First-principles data

Nb2C in Pnnm by r²SCAN => volume per atom 14.0 Å3/atom
AgNCO in P21/m by HSE06+D3 => volume per atom 16.0 Å3/atom; vs lab value: volume 14.89 Å³/atom (diffraction)
rhodium diarsenide (RhAs2) in P21/c by GGA-PBEsol => volume per atom 17.3 Å3/atom
Hf10MoWCu4 in Cmmm by MACE-MPA-0 (machine-learned potential) (remark: doubtful: it relaxed to a cell whose proportions differ from the given one's by over 8%) => volume per atom 18.7 Å3/atom
Y2Mg6Ca in P6/mmm by r²SCAN => volume per atom 27.3 Å3/atom
Al6RhGe2 in P-62m by r²SCAN+SOC => volume per atom 16.4 Å3/atom
Mo2TiSi3Ge3 in C2 by r²SCAN => volume per atom 14.4 Å3/atom
FeOs3In12 in Amm2 by r²SCAN => volume per atom 22.3 Å3/atom